Simulation summary

formula; symmetry; system; method; volume per atom [Å3/atom]; measured
RhNiCuAl3; P4mm; -; PET-OMat-S (machine-learned potential); 13.0; -
tetragonal PdNiSi2; P4mm, tetragonal; -; PET-MAD-S 1.6 (machine-learned potential); 12.8; -
Ba2ZrTiO6; Fm-3m; +1.5% uniaxial strain along [110]; rigid-ion Morse (force field); 13.8; -
tetragonal zirconium oxysulfide; P4/nmm, tetragonal; -0.75% biaxial strain in the (001) plane; PET-OMat-S (machine-learned potential); 13.8; unstrained ZrOS (P213): volume = 15.40 Å³/atom (diffraction)
orthorhombic WRe; Cmmm, orthorhombic; +2% biaxial strain in the (100) plane; EAM (force field); 14.8; -
trigonal Li2FeP2S6; P312, trigonal; +1% biaxial strain in the (0001) plane; PBEsol; 18.3; -
orthorhombic LaAu; Cmcm, orthorhombic; +0.5% biaxial strain in the (001) plane; r2SCAN; 27.8; -
wurtzite InN; P63mc; +0.8% biaxial strain in the (0001) plane; LDA; 15.1; unstrained InN (P63mc): volume = 15.39 Å³/atom (diffraction)